Simulation summary

alpha-cristobalite SiO2 in P4_12_12 by BEEF-vdW => mean atomic volume 14 A^3/atom [observed: volume 14.36 Å³/atom (301 K, diffraction)]
NbCoNiCu intermetallic in Pmmm by HSE => mean atomic volume 12 A^3/atom
K2SnAs2 in Ibam, +1.6% uniaxial strain along [010] by GGA-PBEsol => mean atomic volume 34 A^3/atom
tungsten molybdenum oxide W3MoO12 in I4mm, +2.4% uniaxial strain parallel to [100] by GGA-PBEsol => mean atomic volume 14 A^3/atom